DFT results

- gallium arsenide: r²SCAN, quasi-harmonic to first order r2SCAN-calculated average linear thermal expansivity at T = 300 K 6.4 ppm/K, r2SCAN average linear TEC in the range 300–1000 K 7.0 ppm/K, average Grüneisen parameter at 300 K (r2SCAN) 0.816, thermal pressure coefficient αK_T at 300 K calculated with r²SCAN 1.38 MPa/K; vs measured: linear thermal expansion coefficient 5.7 10⁻⁶/K (rounded guide value), Grüneisen parameter 0.75 (high-temperature value, thermal expansion)
- ordered CuGa0.5Al0.5S2 [I-4, no. 82]: strained cells' levels (r²SCAN, without spin-orbit coupling) electron deformation potential 6.6 eV
- CaNbO3(100) surface [Pnma, no. 62]: PBEsol specific surface energy 1.38 J/m2
- Co2Ga3 [P-3m1, no. 164]: r2SCAN rms electron velocity at the Fermi level 4.31 10⁵ m/s, intraband plasma frequency for a-axis polarisation 5.04 eV, plasma frequency for light polarized along b 5.04 eV, plasma frequency along the c axis 4.10 eV
- NdTiGe [P4/nmm, no. 129]: r2SCAN volume 22.7 Å^3/atom; vs measured: volume 22.06 Å³/atom (diffraction)
- Tl2GeS3 [P-1]: AMSET (on r²SCAN's bands) μn (photodiode) 19.5 cm² V⁻¹ s⁻¹, mobility μp of holes in the photodiode material 8.4 cm² V⁻¹ s⁻¹
- ThSn2(130) surface [Cmcm, no. 63]: r²SCAN+rVV10 workfunction 3.85 eV
- WMoSi4 [P4/mmm]: the Boltzmann equation for a metal (on r²SCAN's electron-phonon coupling, with PBEsol's spin-orbit correction) electron λ_mfp (300 K, r2SCAN, any SOC correction applied) 43.6 nm, ρph(300 K) 13.73 micro-ohm cm, ρ(300 K) for 8 nm × 8 nm wire (r2SCAN, SOC-corrected where applicable) 38.7 micro-ohm cm, electron transport relaxation time τtr at 300 K (Drude model, r2SCAN, incl. any SOC correction) 63.5 fs, resistivity anisotropy ρ_max/ρ_min (r2SCAN, with any spin-orbit correction) 1.43, lowest principal value of ρe-ph at 300 K from r2SCAN with any correction for spin-orbit interaction 10.96 micro-ohm cm
- YSb3Te6 [P21/m, no. 11]: Boltzmann equation in r²SCAN+rVV10 Wigner coherence term as a fraction of the total lattice thermal conductivity at 300 K (r2SCAN, Boltzmann transport) 18.44 %, max/min LTC anisotropy at 300 K (DFT-r2SCAN + BTE) 3.25, worst-direction phonon thermal conductivity kph at 300 K (Boltzmann transport, r2SCAN) 0.45 W m⁻¹ K⁻¹, average phonon linewidth-to-frequency ratio at 300 K from the Boltzmann transport equation with r2SCAN 2.89 %, κl,avg (300 K, phonon BTE, r2SCAN) 0.85 W m⁻¹ K⁻¹
- SrGaGe [P63/mmc, no. 194]: r2SCAN G 40 GPa, elastic modulus 95 GPa
- Li2HgBi(111) surface [Fm-3m, no. 225]: r²SCAN+rVV10 specific surface energy 0.58 J/m2
- Pd12Cu6Sb [R-3, no. 148]: r²SCAN+rVV10, from the optical spectrum intraband plasma energy ħω_p 3.80 eV
- body-centered tetragonal niobium dioxide [I41/a, no. 88]: r²SCANh calculated minimum direct band gap 1.48 eV, calculated band gap including spin-orbit coupling 1.38 eV, theoretical density 5.92 g/cm^3, energy relative to competing phases -28 meV per atom; vs measured: band gap 0.88 eV, density 5.9 g/cm³ (tetragonal, theoretical density)
- Ga2Sb2C4N2H16Se7 [C2/c]: the Bethe-Salpeter equation (on r²SCAN's bands) BSE binding energy of the lowest singlet exciton 0.449 eV, energy separation from S1 to the first bright excitonic state 14 meV, splitting between the lowest singlet and the first non-dark singlet 14 meV, total oscillator strength of the first bright excitonic transition 0.16 per nm³, lowest bright exciton oscillator strength for optimally polarised light 0.5 per nm³, E(S1) − E(T1) 184.7 meV
- Ag2MgSiSe4 [I-42m, no. 121]: HSE06 calculated electronic band gap 1.83 eV
- Sc2Ti2O7 [Fd-3m, no. 227]: r²SCAN+rVV10 volume 10.6 Å^3/atom
- Ca3Rh7B2 [R-3m, no. 166]: r²SCAN, quasi-harmonic to first order r2SCAN-calculated average linear thermal expansivity at T = 300 K 10.0 ppm/K, r2SCAN average linear TEC in the range 300–1000 K 10.8 ppm/K, average Grüneisen parameter at 300 K (r2SCAN) 1.72, thermal pressure coefficient αK_T at 300 K calculated with r²SCAN 4.24 MPa/K
- AcMgPb [I4/mmm, no. 139]: PBEsol bulk modulus B 45 GPa
- Pt2HfIn [Fm-3m, no. 225]: r2SCAN bulk modulus B 185 GPa
- mu-phase Ta7Fe6: r2SCAN E_f -0.09 eV per atom
- Ba3SrNb2O9 [P63/m, no. 176]: r2SCAN optical dielectric constant calculated with r2SCAN 3.83
- ordered BeTe0.75Se0.25 [P-4m2, no. 115]: Boltzmann equation in r²SCAN+rVV10 Wigner coherence term as a fraction of the total lattice thermal conductivity at 300 K (r2SCAN, Boltzmann transport) 0.18 %, max/min LTC anisotropy at 300 K (DFT-r2SCAN + BTE) 1.42, worst-direction phonon thermal conductivity kph at 300 K (Boltzmann transport, r2SCAN) 33.13 W m⁻¹ K⁻¹, average phonon linewidth-to-frequency ratio at 300 K from the Boltzmann transport equation with r2SCAN 0.31 %, κl,avg (300 K, phonon BTE, r2SCAN) 42.31 W m⁻¹ K⁻¹, average κ_lat (r2SCAN+vdW, 300 K, grain size 20 nm) 6.41 W m⁻¹ K⁻¹
- BaCuCl3 [Cmcm, no. 63]: r²SCAN+rVV10 G 15 GPa, elastic modulus 40 GPa
- CsCuMgS2 [I-4m2, no. 119]: r2SCAN theoretical density 3.99 g/cm^3, energy relative to competing phases 8 meV per atom, atomization energy per atom 3.65 eV per atom